{"compound": "Mg4SeTe3", "space_group": "R3m", "system": "-1.6% biaxial strain in the (0001) plane", "method": "hybrid DFT (HSE06)", "calculated band gap [eV]": 2.8}
{"compound": "Al3NAs2", "space_group": "I-4m2", "method": "hybrid DFT (HSE06)", "calculated band gap [eV]": 1.0}
{"compound": "TlGeSbCl6", "space_group": "P312", "method": "DD-r2SCANH", "calculated band gap [eV]": 4.2}
{"compound": "hexagonal ScPtAl", "space_group": "#189", "system": "fixed ScPtGa cell", "method": "DFT (LDA)", "calculated band gap [eV]": 0.0}
{"compound": "hexagonal Zr₂ZnAgIn₂", "space_group": "#187", "method": "hybrid DFT (HSE06)", "calculated band gap [eV]": 0.0}
{"compound": "Hf2ZrS6", "space_group": "Cm", "system": "-1% uniaxial strain along [100]", "method": "hybrid DFT (HSE06)", "calculated band gap [eV]": 1.8}
{"compound": "orthorhombic SnGeSi₄", "space_group": "#44", "method": "hybrid DFT (HSE06)", "calculated band gap [eV]": 0.9}
{"compound": "tetragonal Ru₂Ge₃", "system": "at 6 GPa", "method": "DFT (r2SCAN)", "calculated band gap [eV]": 0.4, "measured": "Ru2Ge3 (tetragonal high-temperature phase, P-4c2) at ambient pressure: band gap = 0.34 eV (high-temperature phase, gap derived from resistivity, resistivity vs temperature)"}
{"compound": "rhombohedral ordered InP₀.₂₅Sb₀.₇₅", "space_group": "#160", "system": "-4.5% biaxial (0001) strain at constant perpendicular cell length", "method": "r2SCAN+SOC", "calculated band gap [eV]": 0.0}
{"compound": "Cs3RbSe2", "space_group": "P-4m2", "method": "DFT (r2SCAN)", "calculated band gap [eV]": 2.1}
{"compound": "cubic Mn₃ZnO₄", "space_group": "#215", "method": "r2SCAN+rVV10", "remark": "not the ground state", "calculated band gap [eV]": 0.0}
{"compound": "rhombohedral Ga₃BP₄", "space_group": "#160", "system": "under uniaxial strain of -1% in the [0001] direction", "method": "hybrid DFT (HSE06)", "calculated band gap [eV]": 1.5}
{"compound": "rhombohedral ZnScS₂", "space_group": "#166", "method": "HISS", "calculated band gap [eV]": 0.0}
{"compound": "hexagonal SrNiP", "space_group": "#187", "system": "fixed SrPtP cell", "method": "DFT-PBEsol", "calculated band gap [eV]": 0.0}
{"compound": "monoclinic ordered MgSe₀.₇₅Te₀.₂₅", "space_group": "#8", "system": "+1% strain along [010], no Poisson relaxation", "method": "r2SCANh+SOC", "calculated band gap [eV]": 3.0}
{"compound": "tetragonal NbVF₆", "space_group": "#139", "system": "under uniaxial strain of +1% in the [110] direction", "method": "hybrid DFT (HSE06)", "remark": "doubtful", "calculated band gap [eV]": 2.2}
{"compound": "rhombohedral Sn₃SeS₅", "space_group": "#146", "method": "rVV10", "calculated band gap [eV]": 0.8}
{"compound": "Cu2HgGeS2Te2", "space_group": "C2", "system": "+2% biaxial strain in the (010) plane", "method": "hybrid DFT (HSE06)", "calculated band gap [eV]": 0.7}
{"compound": "SbGa3N3As", "space_group": "Cm", "method": "DFT (r2SCAN)", "calculated band gap [eV]": 0.4}
{"compound": "Al2NP", "space_group": "R3m", "system": "at 2.5 GPa", "method": "DFT (LDA)", "calculated band gap [eV]": 0.0}
{"compound": "cubic InCdF₃", "space_group": "#221", "method": "DFT (LDA)", "calculated band gap [eV]": 3.0}
{"compound": "InGaN2", "space_group": "R3m", "method": "DFT-PBEsol", "calculated band gap [eV]": 0.2, "measured": "In0.5Ga0.5N (alloy, wurtzite, P63mc): band gap = 1.75 eV (film, 295 K, optical absorption)"}
{"compound": "monoclinic CsNaZnO₂", "space_group": "#15", "method": "PBEsol+D3(BJ)", "calculated band gap [eV]": 2.4}
{"compound": "cubic VInF₃", "space_group": "#221", "system": "-3% biaxial (111) strain at constant perpendicular cell length", "method": "PBEsol+U", "calculated band gap [eV]": 1.1}
{"compound": "rhombohedral SrAlGaB₂O₇", "space_group": "#146", "method": "r2SCAN0", "calculated band gap [eV]": 7.2}
{"compound": "rhombohedral ordered Mg₀.₄Cd₀.₆S₀.₆Se₀.₄", "space_group": "#160", "system": "-3% biaxial strain parallel to (0001)", "method": "OFR2", "calculated band gap [eV]": 1.0}
{"compound": "trigonal Nb₂W₃C₂N₃", "space_group": "#156", "method": "r2SCAN+SOC", "calculated band gap [eV]": 0.0}
{"compound": "tetragonal ZrPtGa₅", "space_group": "#123", "method": "HSE03", "calculated band gap [eV]": 0.0}
{"compound": "orthorhombic NbWMo₂Si₈", "space_group": "#47", "method": "HSEsol", "calculated band gap [eV]": 0.0}
{"compound": "rhombohedral SrSnS₃", "space_group": "#167", "system": "fixed BaSnS₃ cell", "method": "r2SCANh+SOC", "calculated band gap [eV]": 1.0}
{"compound": "triclinic BaAuF₅", "space_group": "#2", "method": "DFT-PBEsol", "remark": "doubtful", "calculated band gap [eV]": 1.7}
{"compound": "trigonal CaCd₂As₂", "space_group": "#164", "method": "HSEsol", "calculated band gap [eV]": 0.9}